Q: What does mBJ give for Ge1 O6 Sr1 Ti2 (No. 123) (pressure: 4 GPa) (remark: doubtful)?
A: The m_h* (harmonic average over directions) is 1.394 m_e.

Q: What does rigid-ion Morse (force field) give for Mn2ZrTiO6 (R3)?
A: The Hill shear modulus is 66.46 GPa, the Hill Young's modulus E_H is 172.0 GPa, the elastic stiffness coefficient c11 is 280.1 GPa, the elastic stiffness coefficient c12 is 116.4 GPa, the elastic stiffness coefficient c13 is 75.78 GPa and the elastic stiffness coefficient c33 is 192.0 GPa.

Q: What does DFT-LDA give for Br1 Cs1 I2 Sn1 (No. 123) (+1.6% biaxial strain parallel to (001))?
A: The lowest q = 0 optical phonon frequency ν_opt (minus sign if imaginary) is -67.54 cm^-1.

Q: What does HSE give for Cd1 F1 H3 Hg1 (No. 38)?
A: The calculated minimum vertical band gap is 2.917 eV.

Task: estimate the MACE-MPA-0 (machine-learned potential) result for Cr1 S1 Se1 Zn1 (No. 8) (remark: not the ground state; doubtful).
Answer: bulk modulus B 54 GPa

Q: What does GGA-PBE give for La1 Lu1 O8 Ta2 (No. 3)?
A: The volume is 13.2 Å³ per atom.

Q: What does GGA-PBEsol give for molybdenum phosphide (MoP) (No. 194)?
A: The volume is 14.1 Å³ per atom.
Measurements on MoP (P-6m2) find a volume of 14.35 Å³/atom (diffraction).

Q: What does MS2 give for Ag1 Cu3 Ni2 Sn2 (No. 160) (pressure: 10 GPa)?
A: The volume is 13.2 Å³ per atom.